First-principles data

orthorhombic MnV2O5 (Cmcm) by DFT (r2SCAN) => density 3.78 g/cm³, energy above competing phases 28 meV/atom, cohesive energy 5.83 eV/atom
Na2Al2(PO4)2(SO4) (Cc) by r2SCAN+rVV10 => bulk modulus 121 GPa
orthorhombic Si2(CN2)N2 (Aea2) by r2SCAN+rVV10 => formation energy -0.80 eV per atom
monoclinic BaBi2O4 (C2/m) by DFT (r2SCAN) => electronic permittivity by r2SCAN 4.69
cubic Fe3Ir (Fm-3m) by r2SCAN, for the best-conducting or the mean polarisation (remark: above a zero of ε1 at 2.76 eV that is too damped to count) => energy of the lowest plasmon for the best-conducting or the mean polarisation 15.97 eV
orthorhombic Ni4SnGeO8 (Immm), temperature: 300 by Boltzmann equation in r2SCAN+U => mean width of the phonons, as a share of their frequency, in r2SCAN+U at 300 K 2.1 %, share of the lattice thermal conductivity that is tunnelling between modes at 300 K by the Boltzmann equation in r2SCAN+U 3.64 %
trigonal PdAs2O6 (P-31m) by DFT (r2SCAN) => net magnetic moment 0.00 μB per atom
monoclinic Mg2Zn3SeS4 (Cm) by r2SCAN+rVV10 => net magnetic moment 0.00 μB per atom
rhombohedral Pd3S2(10-14) slab (R32) by DFT (r2SCAN) => surface energy 0.62 J/m²
monoclinic InSbBr6 (C2) by r2SCAN+rVV10 with independent particles and HSE06's gap, where absorption reaches 1 per μm (remark: by direct transitions alone, 0.40 eV above the indirect gap) => photon energy at which absorption reaches 1 per μm 3.35 eV
Li2HgSiO4 (I-42m) by r2SCAN, of the electrons alone, at long wavelengths => birefringence 0.169, refractive index 1.918
trigonal K2GeF6 by DFT (r2SCAN) => bulk modulus 34 GPa
MgCd2ZnSe4 (I-42m) by r2SCAN+rVV10 => net magnetic moment 0.00 μB per atom
orthorhombic SrNiRh (Imma) by DFT (r2SCAN) => density 7.76 g/cm³, energy above competing phases 36 meV/atom, cohesive energy 4.10 eV/atom, states at Fermi level 0.62 per eV per atom
hexagonal Zr3In (P63/mmc) by DFT (r2SCAN) => volume 22.5 Å³ per atom [experiment: Zr3In (Pm-3m): volume 22.18 Å³/atom (diffraction)]
Nd3Rh3Si (C2/m) by DFT (r2SCAN) => coherence length without defects in r2SCAN 1006 nm, London penetration depth without defects in r2SCAN 96 nm, product of λ and the phonons' mean square energy 89.5 meV², logarithmic mean energy of the phonons that couple in r2SCAN 10.3 meV
orthorhombic La2NiN3 (Immm) by DFT (r2SCAN) => shear modulus 83 GPa, Young's modulus 211 GPa
tetragonal SiO2 (I-42d) by Boltzmann equation in the hybrid HSE06 => share of the lattice thermal conductivity that is tunnelling between modes at 300 K by the Boltzmann equation in HSE06 7.33 %, ratio of the best direction's lattice thermal conductivity to the worst's at 300 K by the Boltzmann equation in HSE06 1.04, lattice thermal conductivity in its worst direction at 300 K by the Boltzmann equation in HSE06 8.37 W/(m K), mean width of the phonons, as a share of their frequency, in HSE06 at 300 K 3.5 %, mean lattice thermal conductivity at 300 K by the Boltzmann equation in HSE06 8.60 W/(m K) [experiment: SiO2 (amorphous, fused quartz glass): thermal conductivity 1.4 W/(m K)]
triclinic Cu2InAlSe3S (P1) by strained cells' stresses (r2SCAN) => longitudinal modulus, as AMSET was given it 106 GPa
tetragonal MgHgTe2(001) slab (I-42d) by r2SCAN+rVV10 => surface energy 0.40 J/m²
triclinic Mg4GeN4(111) slab (P-1) by DFT (r2SCAN) => ionization potential 4.61 eV
monoclinic Th(TeO3)2 (P21/c), temperature: 300 by Boltzmann equation in the hybrid HSE06 => mean lattice thermal conductivity at 300 K by the Boltzmann equation in HSE06 1.58 W/(m K), lattice thermal conductivity in its worst direction at 300 K by the Boltzmann equation in HSE06 1.26 W/(m K), ratio of the best direction's lattice thermal conductivity to the worst's at 300 K by the Boltzmann equation in HSE06 1.45, mean width of the phonons, as a share of their frequency, at 300 K by the Boltzmann equation in HSE06 2.80 %, share of the lattice thermal conductivity that is tunnelling between modes at 300 K by the Boltzmann equation in HSE06 18.77 %
monoclinic Ni11NbO8(BO3)4 (C2/c) by Boltzmann equation in r2SCAN+U => share of the lattice thermal conductivity that is tunnelling between modes at 300 K by the Boltzmann equation in r2SCAN+U 8.26 %, mean width of the phonons, as a share of their frequency, in r2SCAN+U at 300 K 1.4 %
tetragonal PrCu2Sn2 (P4/nmm) by DFT (r2SCAN) => density 7.97 g/cm³, energy above competing phases -20 meV/atom, states at Fermi level 0.32 per eV per atom
K4TeO5 (I4), (101) surface by DFT (r2SCAN) (remark: may be polar) => surface energy 0.45 J/m²
monoclinic Ag2ZnIn2S5(001) slab (Cm) by DFT (r2SCAN) (remark: may be polar) => surface energy 0.48 J/m²
HfTaC2 (R-3m) by G0W0 from r2SCAN => lifetime of electrons at 2 eV by G0W0 11.1 fs, inelastic mean free path of electrons at 2 eV by G0W0 9.5 nm, inelastic mean free path of electrons at 5 eV by G0W0 1.9 nm, lifetime of holes at 2 eV by G0W0 15.7 fs, inelastic mean free path of holes at 2 eV by G0W0 11.8 nm
monoclinic CaMoN3 (C2/m) by DFT (r2SCAN) => lattice thermal conductivity along a at 300 K by the Boltzmann equation in r2SCAN 4.96 W/(m K), lattice thermal conductivity along b at 300 K by the Boltzmann equation in r2SCAN 9.88 W/(m K), lattice thermal conductivity along c at 300 K by the Boltzmann equation in r2SCAN 6.63 W/(m K), free path beyond which half of the heat is carried at 300 K by the Boltzmann equation in r2SCAN 24.8 nm, mean lattice thermal conductivity with one isotope of each element at 300 K by the Boltzmann equation in r2SCAN 7.20 W/(m K), share of the heat-carrying phonons' scattering that is by four-phonon collisions at 300 K by the Boltzmann equation in r2SCAN 8.9 %
rhombohedral BaPb3 (R-3m) by DFT (r2SCAN) => density 9.20 g/cm³, energy above competing phases 7 meV/atom, cohesive energy 3.12 eV/atom, states at Fermi level 0.49 per eV per atom [experiment: density 9.62 g/cm³ (Mg3In type, single crystal, X-ray density, single-crystal X-ray diffraction)]
Zr4Cu3 (I4/mmm), (107) surface by DFT (r2SCAN) => work function 3.93 eV
orthorhombic Mn2CoGa (Imm2) by DFT (r2SCAN) => formation energy -0.24 eV per atom
tetragonal Ba3In2O6 (I4/mmm) by a fit to the RPA's screening (on r2SCAN's bands) => inverse range of the screening 1.34 Å⁻¹